Formula; Symmetry; Case; Method; Remark; Result; lab value
Ba2SrWO6; R-3; +1% uniaxial strain along [0001]; DFT (r2SCAN); -; "lattice parameter a 6.119 Å; c 14.78 Å; theoretical density 6.673 g/cm3; mean nearest-neighbour distance 2.139 Å; shortest Ba–X distance (X in the first shell) 2.698 Å; distance from Ba to its farthest first-shell neighbor 3.128 Å"; -
CoCu; P63/mmc; +1.6% uniaxial strain along [1-100]; DFT (r2SCAN); -; magnetization M 0.92 μ_B/atom; -
InGaO3; Pm-3m; -; DFT (PBEsol); -; calculated E_g 0.00 eV; InGaO3 (β-Ga2O3 type, C2/m): band gap 3.3 eV (approximate)
rhombohedral scandium aluminum nitride (Sc₇AlN₈); R3̄m, #166; -; PET-OMat-S (machine-learned potential); -; formation enthalpy -1.85 eV atom⁻¹; -
rhombohedral AgNiPBr; R3m, #160; -; WC; -; calculated E_g 0.00 eV; -
orthorhombic Ca₃SiSe; Imma, #74; -1% (001) biaxial strain; DFT (r2SCAN); -; "distance from Si to its farthest first-shell neighbor 3.019 Å; strain perpendicular to the (001) plane 0.874 %"; -
orthorhombic RuB₂; -; uniaxial strain ε = -2.4% along [100]; DFT (PBE); -; lowest optical phonon frequency at Γ (imaginary shown as negative) 139.0 cm^-1; -
Sr4VCr6O16; Imm2; -; PBE+U; -; "lattice parameter a 9.300 Å; b lattice parameter 9.693 Å; c 10.45 Å"; -
rhombohedral PbSn intermetallic; R3̄m, #166; -; DFT (r2SCAN); -; lowest optical phonon frequency at Γ (imaginary shown as negative) 25.77 cm^-1; -
Zn2SbI; P-6m2; -; DFT (PBEsol); -; "theoretical density 6.453 g/cm3; mean nearest-neighbour distance 2.824 Å; lattice parameter a 4.057 Å; c 6.850 Å; mean Sb-site bond distance (CN = 6) 2.737 Å"; -
cubic BaZrO₃; -; under 6 GPa; HSE06@PBE; -; calculated E_g (direct) 5.334 eV; BaZrO3 (cubic perovskite, Pm-3m) at ambient pressure: smallest direct gap 4.89 eV (UV-visible transmittance)
Y2NAs; P3m1; -; DFT (PBEsol); -; "theoretical density 4.613 g/cm3; mean nearest-neighbour distance 2.381 Å; lattice parameter a 4.022 Å; c 6.853 Å; first-shell ⟨d⟩ at the Y site 2.355 Å"; -
HfPtS2Se2; -; sheet; DFT (PBEsol); -; calculated E_g (direct) 0.855 eV; -
BaAg2GeS4; I-42m; +2% biaxial strain in the (001) plane; DFT (PBEsol); doubtful: the gap is so narrow that the bands may be inverted; CBM effective mass 0.19 m0; -
trigonal Ti₃CN₂; P3̄m1, #164; -; DFT (PBEsol); -; volume per atom 9.5 Å³ per atom; -
orthorhombic Hf₃ZrC₃P; Pmmm, #47; -; rSCAN; -; electronic density of states near the Fermi level (within about 0.2 eV) 0.195 states/eV per atom; -
NbVO5; Cm; -2.4% biaxial strain in the (001) plane; DFT (r2SCAN); -; "lattice parameter a 11.98 Å; b lattice parameter 3.614 Å; c 4.174 Å; theoretical density 4.113 g/cm3; mean nearest-neighbour distance 1.745 Å; shortest O–X distance (X in the first shell) 1.578 Å"; -
tetragonal Pb₄SeS₃; P4/mmm, #123; -; rev-vdW-DF2; -; volume per atom 27.2 Å³ per atom; -
orthorhombic tungsten tin oxide (WSnO₄); Pnna, #52; -; CHGNet 0.3.0 (machine-learned potential); -; volume per atom 14.4 Å³ per atom; volume 13.65 Å³/atom (diffraction)
GeSe; -; sheet; rVV10; -; electron affinity 3.57 eV; -
β′-AgZn; -; -; PET-MAD-S 1.6 (machine-learned potential); without LO-TO splitting; highest Γ-point phonon frequency 153 cm^-1; -
hexagonal CoMg intermetallic; P6̄m2, #187; -; optB86b-vdW; -; volume per atom 14.1 Å³ per atom; CoMg (Fd-3m): volume 15.57 Å³/atom (diffraction)
monoclinic GeSi₂O₆; C2, #5; uniaxial ε_[001] = +2.4%, ε_⊥ = 0; PET-OMAD-S (machine-learned potential); -; "elastic strain energy 2.215 meV/atom; applied uniaxial stress (σ > 0 for tension) 2.207 GPa"; -
ilmenite-type MnSnO3; R-3; -; DFT (PBEsol); not the ground state; volume per atom 12.0 Å³ per atom; volume 12.02 Å³/atom (diffraction)